{"formula": "Zn2TiSnO6", "sg": "R3", "case": "on the lattice of Zn2TiGeO6", "xc": "PBEsol", "min. optical phonon freq. at Γ (imag. as negative) [cm⁻¹]": 125.4}
{"formula": "ordered Mg0.5Zn0.5O", "sg": "R3m", "case": "+3.6% (10-10) biaxial strain, out-of-plane dimension fixed", "xc": "GW (G0W0 from r2SCAN)", "calculated lowest direct band-gap energy E_dir [eV]": 3.315, "lab value": "Mg0.5Zn0.5O (alloy, P63mc): band gap = 4.5 eV (film)"}
{"formula": "Na3AgAu2C6", "sg": "C2/m", "xc": "r2SCAN", "volumetric mass density [g/cm3]": 4.906, "mean NN distance [Å]": 1.792, "lattice parameter a [Å]": 11.73, "cell parameter along the b axis [Å]": 5.261, "c-axis lattice parameter [Å]": 7.424, "conventional unit-cell parameter β [°]": 108.2}
{"formula": "Cs2O8IBr", "sg": "I-4m2", "xc": "SevenNet-0+D3(BJ) (machine-learned potential)", "mean atomic volume [Å^3/atom]": 21.7}
{"formula": "Ba2H2O2ClBr", "sg": "P3m1", "xc": "PBEsol", "mean atomic volume [Å^3/atom]": 22.0}
{"formula": "LuAuO2", "sg": "R-3m", "xc": "MACE-MPA-0 (machine-learned potential)", "C44 [GPa]": 21.39, "ν_VRH": 0.357}
{"formula": "YCuIn", "sg": "C2/m", "xc": "PBEsol", "longitudinal sound velocity v_l (polycrystalline) [km/s]": 4.287, "isotropic aggregate V_S [km/s]": 2.276, "Debye temperature from elastic constants [K]": 275.7}
{"formula": "CsAgPtF6", "sg": "P312", "xc": "PBEsol", "E_form [eV atom⁻¹]": -1.69}
{"formula": "Ca2YS3", "sg": "P-3m1", "case": "+3% uniaxial strain along [0001], other dimensions held", "xc": "r2SCAN", "calculated VBM–CBM gap [eV]": 0.00}
{"formula": "Hf4Mo", "sg": "I4/m", "xc": "PBEsol", "remark": "without LO-TO splitting", "highest phonon wavenumber at q = 0 (without LO–TO splitting) [cm⁻¹]": 191}
{"formula": "CaScZn4", "sg": "Pmmm", "xc": "HSE06", "average DOS within approximately ±0.2 eV of the Fermi level [states/eV per atom]": 0.432, "Voigt–Reuss–Hill shear modulus [GPa]": 36.90, "VRH-averaged elastic modulus E [GPa]": 90.92, "ν_VRH": 0.232, "longitudinal sound velocity v_l (polycrystalline) [km/s]": 4.630, "isotropic aggregate V_S [km/s]": 2.734}
{"formula": "MgCd7S8", "sg": "P3m1", "xc": "r2SCAN", "remark": "without LO-TO splitting", "highest phonon wavenumber at q = 0 (without LO–TO splitting) [cm⁻¹]": 334}
{"formula": "ordered Sn0.1Si0.9", "sg": "Imm2", "xc": "SCAN", "remark": "doubtful: it includes the strain energy of another functional's geometry", "E_form [eV atom⁻¹]": 0.06}
{"formula": "HfLu2Au", "sg": "P4/mmm", "xc": "r2SCAN+SOC", "average DOS within approximately ±0.2 eV of the Fermi level [states/eV per atom]": 0.830, "mean Fermi velocity ⟨v_F⟩ [10⁵ m/s]": 3.372}
{"formula": "Sr2Ni2Si5Ge", "sg": "Amm2", "case": "at 6 GPa", "xc": "PBEsol", "mean atomic volume [Å^3/atom]": 16.1}
{"formula": "BaBi2O4", "sg": "C2/m", "case": "+2.4% biaxial strain in the (100) plane", "xc": "r2SCAN+D3(BJ)", "min. optical phonon freq. at Γ (imag. as negative) [cm⁻¹]": 36.22}